Computed values

According to rev-vdW-DF2, tetragonal NiSiBr$_{6}$ (space group P4/mmm, #123) has a volume per atom of 30.7 Å3/atom.
At the PBE+D3(BJ) level, hexagonal SnO$_{2}$ (space group P6$_{3}$mc, #186) (+1.5% biaxial strain in the (0001) plane) (remark: doubtful) shows a calculated E$_{g}$^dir of 1.297 eV. As measured, unstrained SnO2 (P42/mnm) has a band gap of 3.5 eV (approximate).
According to r2SCAN, BC8 Ge (at 4 GPa) has a mean density of states in a window of roughly ±0.2 eV centred on E$_{F}$ of 0.115 states/eV per atom.
At the r2SCAN level, SrBaTi2O6 (space group Amm2) shows a volume per atom of 12.5 Å3/atom.
At the MACE-MPA-0 (machine-learned potential) level, orthorhombic LuAl$_{2}$N$_{3}$ (space group Immm, #71) shows a ΔE$_{f}$ of -1.32 eV per atom.
According to GLLB-SC, tetragonal CuAlS$_{2}$ (space group I$\bar{4}$2d, #122) (on the lattice of CuAlSe2) has a calculated VBM–CBM gap of 2.87 eV. Experiment gives unstrained CuAlS2 (chalcopyrite, I-42d) a band gap of 3.5 eV.
According to rVV10, hexagonal TaReS$_{4}$ (space group P$\bar{6}$m2, #187) has a calculated VBM–CBM gap of 0.00 eV.
At the PBE level, an ultrathin sheet of GaSe (on the lattice of GaS) shows a calculated VBM–CBM gap of 2.20 eV.
According to r2SCAN, cubic NiZnSb (space group F$\bar{4}$3m, #216) has a volume per atom of 17.0 Å3/atom.
According to PBE+D3(BJ), trigonal Ta$_{3}$WS$_{7}$Se (space group P3m1, #156) (remark: doubtful) has a mean density of states in a window of roughly ±0.4 eV centred on E$_{F}$ of 0.475 states/eV per atom.
According to WC, fluorite-type SiO$_{2}$ (remark: doubtful: it includes the strain energy of another functional's geometry) has an E − E(P6222) of 859.5 meV atom⁻¹.
According to MACE-MPA-0 (machine-learned potential), trigonal ordered In$_{0.5}$Ga$_{0.5}$P (space group P3m1, #156) (+0.8% biaxial strain in the (0001) plane) has a strain-induced change in total energy of 1.319 meV atom⁻¹ and a mean biaxial stress (tension positive) of 1.095 GPa.
According to r2SCAN, trigonal Mg4 S1 Se1 Te2 (space group P3m1) has a volume per atom of 28.8 Å3/atom.
According to PBEsol, B2 NiAl has a K$_{0}$ of 174 GPa. In the lab, it shows a bulk modulus of 158 GPa.
At the rigid-ion Morse (force field) level, MgZn3O4 (space group P3m1) (-1% biaxial strain in the (0001) plane) shows a strain-induced change in total energy of 1.336 meV atom⁻¹ and a mean biaxial stress (tension positive) of -1.850 GPa.
According to SevenNet-l3i5 (machine-learned potential), trigonal In$_{3}$P$_{2}$As (space group P3m1, #156) has a volume per atom of 27.5 Å3/atom.